hexagonal Nb₃WSe₈ in P6₃/mmc by r2SCAN+rVV10 => mean atomic volume 21.6 Å3/atom
monoclinic Hg₂ZnTe₃ in Cc by r2SCANh => mean atomic volume 32.7 Å3/atom
L12 MgAg₃ in Pm-3m by r2SCAN => mean atomic volume 17.5 Å3/atom [expt.: volume 17.34 Å³/atom (diffraction)]
NiPd7 in Fm-3m by r2SCAN => mean atomic volume 14.5 Å3/atom
Sr2CuZn2 in C2/m by r2SCAN+rVV10 => mean atomic volume 26.1 Å3/atom
rhombohedral GaCr(BO₃)₂ in R-3 by r2SCAN => mean atomic volume 8.6 Å3/atom
NaBeAs in P4/nmm by r2SCAN => mean atomic volume 17.2 Å3/atom [expt.: NaBeAs (P63/mmc): volume 18.85 Å³/atom (diffraction)]
monoclinic Ti₃O₅ in C2/m, spin polarization neglected by r2SCAN => mean atomic volume 10.8 Å3/atom [expt.: Ti3O5 (C2/m): volume 10.93 Å³/atom (diffraction)]
monoclinic SbP₃O₉ in Cc by HSE06 => mean atomic volume 15.2 Å3/atom
orthorhombic Hg₂BeTe₃ in Imm2 by r2SCAN+rVV10 => mean atomic volume 30.0 Å3/atom
K2Pt(CN)6 in P-31m by r2SCAN+rVV10 => mean atomic volume 20.7 Å3/atom [expt.: volume 21.02 Å³/atom (296 K, diffraction)]
cubic Ti₃VO in Pm-3m, spin polarization neglected by r2SCAN => mean atomic volume 13.7 Å3/atom
YPd2In2 in P21/m by r2SCAN => mean atomic volume 21.3 Å3/atom
TiAs in P63/mmc by r2SCAN => mean atomic volume 17.3 Å3/atom
Li2PtSb in F-43m by r2SCAN+rVV10 => mean atomic volume 15.5 Å3/atom
Ca2VO3 in P-3m1 by r2SCAN+rVV10 => mean atomic volume 12.1 Å3/atom